Simulation summary

Within r²SCAN, Ni₄O₈PbTi (space group F4̄3m) (on the lattice of Ni4TiGeO8) is found to have a magnetization M of 0.57 μ_B/atom.
Within GGA-PBE, Ta5FeB4 (space group P-3m1) is found to have a magnetization M of 0.18 μ_B/atom.
As measured, unstrained Fe0.5Pd0.5 (alloy, Fm-3m) has a saturation moment per atom of 1.586 μB. FePd (space group R3̄m) (-3% biaxial strain in the (10-10) plane, other dimensions held) was studied in GGA-PBE, where its magnetization M equals 1.61 μ_B/atom.
NbZrVN3 (space group Fmm2) was studied in HSE06, where its magnetization M equals 0.00 μ_B/atom.
Within rSCAN, Co₂Rh (space group C2/m) is found to have a magnetization M of 1.56 μ_B/atom.
Within r²SCAN, Ca₃CrInO₆ (space group R3̄c) is found to have a magnetization M of 0.00 μ_B/atom.
Al₆Mn₂Mo₃ (space group P1̄) was studied in GGA-PBE, where its magnetization M equals 0.00 μ_B/atom.
Experimentally, Fe (Im-3m) has a saturation moment per atom of 2.2 μB (bcc). bcc Fe was studied in LDA, where its magnetization M equals 2.20 μ_B/atom.
Fe₃NaO₁₂V₄ (space group R3̄) was studied in PBE+U, where its magnetization M equals 0.75 μ_B/atom.
Within GGA-PBE, AlMn₆Si (space group Pm3̄) (remark: doubtful) is found to have a magnetization M of 0.36 μ_B/atom.
Fe2PtNi9 (space group P4/mmm) (+4.5% biaxial strain in the (100) plane, other dimensions held) was studied in GGA-PBEsol, where its magnetization M equals 0.96 μ_B/atom.
Within AM05, CInMn₃ (space group Pm3̄m) is found to have a magnetization M of 0.84 μ_B/atom.
MnO₃V (space group R3̄) was studied in r²SCAN, where its magnetization M equals 0.80 μ_B/atom.
Within r²SCAN, LaBi2FeO6 (space group R3) (at 10 GPa) is found to have a magnetization M of 0.50 μ_B/atom.
Within GGA-PBE, CuIn₈Mn₂Zn (space group P422) is found to have a magnetization M of 0.01 μ_B/atom.
Within PBE+U, Eu10RuAu3 (space group P63/mmc) is found to have a magnetization M of 5.30 μ_B/atom.
Within PBE+U, AgCoCuO₂ (space group Pnma) is found to have a magnetization M of 0.55 μ_B/atom.
F₆GaHgMn (space group P321) was studied in PBE+U, where its magnetization M equals 0.54 μ_B/atom.
Al₂NiTi (space group I4/mmm) was studied in GGA-PBE, where its magnetization M equals 0.26 μ_B/atom.
EuCo2Al9 (space group P6/mmm) (+1.5% uniaxial strain along [1-100]) was studied in GGA-PBE, where its magnetization M equals 0.58 μ_B/atom.
In the lab, CoPt (tetragonal, P4/mmm) shows a saturation moment per atom of 1.18 μB (low temperature). CoPt (space group Pm-3m) was studied in GGA-PBE, where its magnetization M equals 1.16 μ_B/atom.
Within AM05, CaCrO₆Y₂ (space group R3̄) (-1% biaxial strain in the (0001) plane) is found to have a magnetization M of 0.20 μ_B/atom.
BiCoO₄ (space group Imma) was studied in r²SCAN, where its magnetization M equals 0.00 μ_B/atom.
Cl₄Na₂Ni (space group I4₁/amd) (spins alternating (001) planes) was studied in GGA-PBEsol, where its magnetization M equals 0.00 μ_B/atom.